Within PBE0@PBE, LaSO [Cmce] ((010)-plane biaxial strain: -3.6%) is found to have a calculated E_gap of 3.47 eV. Measurements on unstrained LaSO (Cmce) find a band gap of 2.56 eV (powder, diffuse reflectance).

Within HSE, RbCrSe2 (rubidium chromium selenide) [R-3m] (90° spin spiral) is found to have a calculated E_gap of 2.04 eV.

Within HSE, MnFePtNi [Imm2] (remark: doubtful: it relaxed to a cell whose proportions differ from the given one's by over 8%) is found to have a calculated E_gap of 0.00 eV.

Within GGA-PBEsol, Zr6GaAl [P-6m2] is found to have a calculated E_gap of 0.00 eV.